GaAl$_3$N$_3$P in Cm, no. 8 ((010) biaxial strain, ε = -1.5%) was studied in GGA-PBEsol (remark: without LO-TO splitting), where its ω$_{max}$(Γ) equals 655 1/cm.

Ag$_3$Cd in Pm$\bar{3}$m, no. 221 was studied in PBEsol+SOC (remark: without LO-TO splitting), where its ω$_{max}$(Γ) equals 163 1/cm.

Cd$_3$Zn$_4$Se$_7$ in R3m, no. 160 was studied in r²SCAN (remark: without LO-TO splitting), where its ω$_{max}$(Γ) equals 239 1/cm.

Ag$_2$Ru$_5$ in I4/mmm, no. 139 (at the lattice parameters of Ag$_2$Cu$_5$) was studied in GGA-PBEsol (remark: without LO-TO splitting), where its ω$_{max}$(Γ) equals 310 1/cm.

Within vdW-DF2, Sc$_2$CuAl in P4/mmm, no. 123 (remark: without LO-TO splitting) is found to have an ω$_{max}$(Γ) of 264 1/cm.

Within PET-OMat-S (machine-learned potential), WO3 in P4/nmm (remark: without LO-TO splitting) is found to have an ω$_{max}$(Γ) of 983 1/cm.

Within r²SCAN, Ti$_2$N$_2$O in Cmc2$_1$, no. 36 (remark: without LO-TO splitting) is found to have an ω$_{max}$(Γ) of 879 1/cm.

Mn4Zn3GaPb4 in Amm2 was studied in r²SCAN (remark: not the ground state; without LO-TO splitting), where its ω$_{max}$(Γ) equals 211 1/cm.

PdGeS$_4$ in P2/m, no. 10 was studied in vdW-DF-cx (remark: without LO-TO splitting), where its ω$_{max}$(Γ) equals 351 1/cm.

Within r²SCAN, SnCuLa3Se7 in P63, #173 (-4.5% uniaxial strain along [11-20]) (remark: without LO-TO splitting) is found to have an ω$_{max}$(Γ) of 246 1/cm.

Sc$_3$AlN in Cmmm, no. 65 was studied in GGA-PBEsol (remark: without LO-TO splitting), where its ω$_{max}$(Γ) equals 516 1/cm.

Within GGA-PBEsol, Pb$_4$SSe$_2$Te in Cmmm, no. 65 (remark: without LO-TO splitting) is found to have an ω$_{max}$(Γ) of 168 1/cm.

YZrPt$_4$Al$_2$ in P$\bar{6}$m2, no. 187 was studied in GGA-PBEsol (remark: without LO-TO splitting), where its ω$_{max}$(Γ) equals 322 1/cm.

Ba$_2$TcH$_7$ in Cm, no. 8 (shear strain of +6.75% between the [001] and [010] directions) was studied in r²SCAN (remark: doubtful: the cell may not be fully relaxed; without LO-TO splitting), where its ω$_{max}$(Γ) equals 1958 1/cm.

Within HSE, Mg$_2$TiO$_4$ in P$\bar{3}$m1, no. 164 (remark: without LO-TO splitting) is found to have an ω$_{max}$(Γ) of 789 1/cm. As measured, Mg2TiO4 (alloy, Fd-3m) has a highest zone-centre phonon of 728 cm⁻¹ (Raman spectroscopy).

Within GGA-PBEsol, Pb$_3$SnSe$_4$ in P4/mmm, no. 123 (remark: without LO-TO splitting) is found to have an ω$_{max}$(Γ) of 140 1/cm.

In$_3$AlN$_4$ in R3m, no. 160 was studied in HSE (remark: without LO-TO splitting), where its ω$_{max}$(Γ) equals 768 1/cm.

Within GGA-PBEsol, Sc$_3$Au$_2$Zn$_3$ in P$\bar{6}$2m, no. 189 (remark: without LO-TO splitting) is found to have an ω$_{max}$(Γ) of 255 1/cm.

Co$_2$Zn$_2$Ge in P$\bar{3}$m1, no. 164 (under uniaxial strain of -2.4% in the [11$\bar{2}$0] direction) was studied in HISS (remark: without LO-TO splitting), where its ω$_{max}$(Γ) equals 317 1/cm.

Within r²SCAN, Cs$_3$TlF$_4$ in R3m, no. 160 ((0001) biaxial strain, ε = +1%) (remark: without LO-TO splitting) is found to have an ω$_{max}$(Γ) of 215 1/cm.

LiBaBi in P$\bar{6}$m2, no. 187 was studied in PET-MAD-S 1.6 (machine-learned potential) (remark: without LO-TO splitting), where its ω$_{max}$(Γ) equals 318 1/cm.

LiScNiSi in F$\bar{4}$3m, no. 216 ((001) biaxial strain, ε = +2.4%) was studied in PET-OMat-S (machine-learned potential) (remark: without LO-TO splitting), where its ω$_{max}$(Γ) equals 436 1/cm.

Within SevenNet-l3i5+D3(BJ) (machine-learned potential), CaMgPd$_2$O$_6$ in Amm2, no. 38 (remark: without LO-TO splitting) is found to have an ω$_{max}$(Γ) of 622 1/cm.

Within GGA-PBEsol, YZrPd$_2$Sb$_2$ in P$\bar{3}$m1, no. 164 (remark: without LO-TO splitting) is found to have an ω$_{max}$(Γ) of 191 1/cm.